Simulation summary

## Na2TaNbO6 [R-3]
WC results
average volume per atom: 11.9 Å³/atom

## SnSiGe2 [Pm], -0.75% biaxial strain in the (100) plane
DFT (r2SCAN) results
unit-cell edge length a: 7.178 Å
cell length b: 4.091 Å
cell parameter along the c axis: 10.04 Å
mass density: 4.937 g/cm^3
average distance from each atom to its closest neighbor: 2.449 Å
shortest Sn–X distance (X in the first shell): 2.564 Å

## Ni2AuAg [C2/m], no spin
DFT (PBE) results
density of states N(E) averaged over approximately E_F ± 0.4 eV: 1.173 states/eV per atom
energy with respect to the ferromagnetically initialized state: 7.49 meV per Ni atom

## SnGe3Si2N8 [Pm], +2% biaxial strain in the (001) plane
MACE-MPA-0 (machine-learned potential) results
strain energy E_s: 8.307 meV atom⁻¹
avg. in-plane stress (+ = tension): 5.111 GPa

## Ta2W3CN4 [Amm2], +0.5% uniaxial strain along [001]
DFT (PBEsol) results
calculated electronic band gap: 0.00 eV

## Mg4GeSiO8 [F-43m], on the lattice of Mg4SnSiO8
DFT-LDA results
calculated electronic band gap: 3.39 eV

## MgHg3Se4 [Pm]
DFT (PBEsol) results
minimum optical phonon frequency ω_min at the Γ point (imaginary modes negative): 19.49 cm^-1

## HfGeO4 [Pnc2]
MACE-MPA-0 (machine-learned potential) results
remark: doubtful: it relaxed to a cell whose proportions differ from the given one's by over 8%
minimum optical phonon frequency ω_min at the Γ point (imaginary modes negative): 115.7 cm^-1

## WAs2 [C2/m]
DFT (PBEsol) results
density of states N(E) averaged over approximately E_F ± 0.2 eV: 0.388 states/eV per atom

## In2PBr, free-standing 2D crystal
HSE06@PBE results
conduction band minimum below the vacuum level: 5.20 eV

## LuBiGa2O6 [P4/mmm]
DFT (PBEsol) results
mass density: 9.268 g/cm^3
average distance from each atom to its closest neighbor: 2.056 Å
unit-cell edge length a: 3.813 Å
cell parameter along the c axis: 7.633 Å
mean bond length between the Ga site and its 6 nearest neighbours: 1.908 Å

## TaNbO5 [I4mm], at 2 GPa
WC results
calculated lowest direct bandgap: 1.164 eV

## Li2Mg2CS [P4mm]
DFT (PBEsol) results
minimum optical phonon frequency ω_min at the Γ point (imaginary modes negative): -135.7 cm^-1

## CaCu5-type LaCo5, -1% biaxial strain in the (0001) plane
vdW-DF2 results
density of states N(E) averaged over approximately E_F ± 0.2 eV: 1.599 states/eV per atom
spin polarization P close to the Fermi level: -81.35 %
largest on-site spin moment: 1.431 μ_B
measured: unstrained LaCo5 (P6/mmm): ordered moment = 1.6 μB (for Co, 293 K, time-of-flight neutron powder diffraction)

## B1 LaSe
DFT (PBE) results
average volume per atom: 28.4 Å³/atom
measured: volume = 27.60 Å³/atom (diffraction)

## LiLaSn2O6 [P4/mmm]
PBE+D3 results
effective mass of electrons: 0.19 m0

## TaVS5 [Pm]
DFT (PBEsol) results
average volume per atom: 20.0 Å³/atom

## Al4PAs3 [R3m], +1.5% biaxial strain in the (0001) plane
DFT (PBEsol) results
static dielectric constant: 11.5

## Rb5Sr2As3 [I4/mmm], on the lattice of K5Sr2As3
DFT (PBEsol) results
calculated lowest direct bandgap: 0.150 eV

## NbSn3S6Se2 [Cm]
MACE-MPA-0 (machine-learned potential) results
remark: without LO-TO splitting
highest optical phonon frequency at Γ: 311 cm^-1

## romarchite (SnO), +1.2% biaxial strain in the (001) plane
PBE+D3 results
strain energy E_s: 2.389 meV atom⁻¹
avg. in-plane stress (+ = tension): 1.751 GPa

## FeMnPtNi [Pmmm]
PET-OMat-S (machine-learned potential) results
remark: not the ground state; without LO-TO splitting
highest optical phonon frequency at Γ: 262 cm^-1

## A-type Gd2O3, -1.5% uniaxial strain along [1-100]
SevenNet-0 (machine-learned potential) results
strain energy E_s: 0.915 meV atom⁻¹
uniaxial stress σ (positive in tension): -1.382 GPa

## GaBN2 [P3m1], -0.8% biaxial strain in the (0001) plane
DFT (PBEsol) results
average volume per atom: 8.4 Å³/atom